DFT results

DyVO4 in I41/a, (001) surface
functional: DFT-r2SCAN
remark: 4f levels left out
ionization potential: 7.57 eV

ZrSn2 in Cmcm
functional: DFT-HSE06
formation energy per atom: -0.45 eV atom⁻¹

zirconium ditelluride in #186
functional: r2SCAN+rVV10
volume per atom: 31.6 Å³ per atom

hafnium monosilicide in #63
functional: DFT-PBEsol
volume per atom: 16.6 Å³ per atom
lab value: HfSi (Pnma): volume = 16.97 Å³/atom (diffraction)

PbTaZr2LuC3 in #166
functional: DFT-r2SCAN
formation energy per atom: -0.82 eV atom⁻¹

orthorhombic perovskite strontium plumbate, start: r²SCAN
functional: GW (G0W0@r2SCAN)
calculated band gap: 1.57 eV
lab value: band gap = 1.76 eV (optical)

MnFe5Al6 intermetallic in #65
functional: r2SCAN, from the Fermi surface
direction-averaged plasma frequency: 2.83 eV

hafnium palladium germanide (HfPdGe) in #216
functional: DFT-r2SCAN
incompressibility: 149 GPa